formula; symmetry; case; expt.; theory; remark; result
Fe₂Mo; P6₃/mmc; +2% biaxial strain in the (10-10) plane; -; DFT-PBEsol; doubtful; "density of states within about 0.4 eV of the Fermi level 1.211 states/eV per atom; spin polarisation near the Fermi level 9.83 %; largest spin moment on one atom 1.191 μB; energy relative to the unstrained cell 13.43 meV/atom; mean in-plane stress, positive in tension 9.128 GPa"
Ba₂BiTaO₆; R3̄; -; -; DFT-r2SCAN; -; mean electron mass 0.50 electron masses
wurtzite InP; P63mc; -; InP (P63mc): band gap 1.42 eV (nanostructure, 300 K, photoluminescence); GW (G0W0 from PBE); -; calculated band gap 1.3 eV
Cs₂NiO₂; I4/mmm; -; -; DFT-PBEsol; -; "elastic constant C44 7.15 GPa; largest spin moment on one atom 1.181 μB; Poisson's ratio (Hill average) 0.327; longitudinal speed of sound in a polycrystal 2.904 km/s; transverse speed of sound in a polycrystal 1.472 km/s; elastic Debye temperature 167.2 K"
NiPS₃; C2/m; -; -; optB88-vdW; -; net moment 0.0 μB per atom
RuCoNiSi6; P3m1; -; -; DFT-r2SCAN; -; density of states within about 0.2 eV of the Fermi level 0.347 states/eV per atom
CoNiGe₂; Pmc2₁; -2% biaxial strain in the (100) plane; -; DFT-PBE; -; "lattice constant a 3.522 Å; lattice constant b 5.825 Å; lattice constant c 5.193 Å; density 8.195 g/cm³; mean distance to the nearest neighbour 2.336 Å; shortest distance from Ni to its first shell of neighbours 2.340 Å"
ordered Ga₀.₅Al₀.₅P; P4̄m2; +1% biaxial strain in the (001) plane, other dimensions held; -; DFT-PBE; -; "lowest optical phonon at the zone centre (negative if imaginary) 126.5 cm⁻¹; mean electronic relative permittivity 9.455; long-wavelength refractive index (mean over directions) 3.075"
CrF₃; R3̄c; spins alternating (0001) planes; -; rSCAN; doubtful: it includes the strain energy of another functional's geometry; energy relative to the ferromagnetic start -7.24 meV per Cr atom
NaLi₂CuTiSe₄; P4̄2m; at 1 GPa; -; CHGNet 0.3.0 (machine-learned potential); -; volume 24 Å³ per atom
ordered In₀.₅Al₀.₅Sn₂C; P6̄m2; -; -; DFT-r2SCAN; -; density of states at the Fermi level 0.338 states/eV per atom
fluorite-type LuH₂; -; -1% biaxial strain in the (111) plane; unstrained LuH2 (Fm-3m): highest zone-centre phonon 1200 cm⁻¹ (powder, Raman spectroscopy); DFT-PBE; without LO-TO splitting; top optical phonon 1202 cm⁻¹
L10 NiCu; P4/mmm; -; -; DFT (LDA); without LO-TO splitting; top optical phonon 300 cm⁻¹
Mg₅Hg₂SeTe₆; Imm2; -; -; PBE+D4; -; calculated smallest direct gap 1.187 eV
Fe₂InO₄; R3̄m; +3% biaxial strain in the (0001) plane; -; vdW-DF-C09; -; net moment 1.3 μB per atom
GaAl₂; P3̄m1; +1.2% biaxial strain in the (0001) plane; -; DFT-PBEsol; -; calculated band gap 0.0 eV
YNbO₄; P2/c; +2.4% biaxial strain in the (001) plane; -; PET-MAD-S 1.6 (machine-learned potential); -; "energy relative to the unstrained cell 11.20 meV/atom; mean in-plane stress, positive in tension 5.780 GPa"
TiWNi4; F-43m; -; -; DFT-PBE; -; "density 10.39 g/cm³; mean distance to the nearest neighbour 2.495 Å; lattice constant a 6.681 Å; mean distance from the Ni site to its 6 nearest neighbours 2.362 Å"
ilmenite (TiFeO₃); -; +2% biaxial strain in the (0001) plane; unstrained TiFeO3 (ilmenite, R-3): ordered moment 4 μB (for Fe); DFT-PBE; -; "density of states within about 0.2 eV of the Fermi level 0.409 states/eV per atom; spin polarisation near the Fermi level -100 %; largest spin moment on one atom 3.541 μB; energy relative to the unstrained cell 7.952 meV/atom; mean in-plane stress, positive in tension 6.451 GPa"
B₂AlP₂N; P3m1; -; -; DFT-PBE; -; energy of formation 0.0 eV per atom
SrTaRu2Si2; P4mm; -; -; DFT-PBE; -; volume 20 Å³ per atom
SnCd3Hf4O12; Im-3; -; -; DFT-PBEsol; -; energy of formation -2.6 eV per atom
CdCl₂; -; ultrathin sheet; -; DFT-PBEsol; -; ionization potential 7.9 eV
α-Ga₂O₃; -; -; Ga2O3 (C2/m): volume 10.44 Å³/atom (273 K, diffraction); DFT-PBE; -; volume 10 Å³ per atom
ordered SnTe₁.₅S₀.₅; Cm; -1.5% biaxial strain in the (010) plane; -; rev-vdW-DF2; -; volume 29 Å³ per atom
LaScTe3; P3m1; -; -; DFT (LDA); doubtful; hole mass (harmonic mean over directions) 0.826 m_e
V₄Ni₃P₈; P4̄m2; -; -; DFT-PBE; -; volume 13 Å³ per atom
TaWCo₄; F4̄3m; -; -; EAM (force field); -; lowest optical phonon at the zone centre (negative if imaginary) 63.82 cm⁻¹
In₅AlP₃As₃; P3m1; +1.8% shear strain between [11-20] and [1-100]; -; HSE06@PBE; -; calculated smallest direct gap 0.982 eV
TaNbN; P3m1; +1% uniaxial strain along [0001]; -; DFT-PBEsol; -; "density of states within about 0.2 eV of the Fermi level 0.386 states/eV per atom; mean Fermi velocity 6.372 10⁵ m/s; energy relative to the unstrained cell 1.175 meV/atom; uniaxial stress, positive in tension 3.138 GPa"
Li2TaNbO6; P4/m; -; -; DFT-PBEsol; -; hole mass (harmonic mean over directions) 1.726 m_e
TiO₂-II; -; -2.4% biaxial strain in the (010) plane; unstrained TiO2 (P42/mnm): volume 10.39 Å³/atom (300 K, diffraction); Buckingham (force field); -; volume 10 Å³ per atom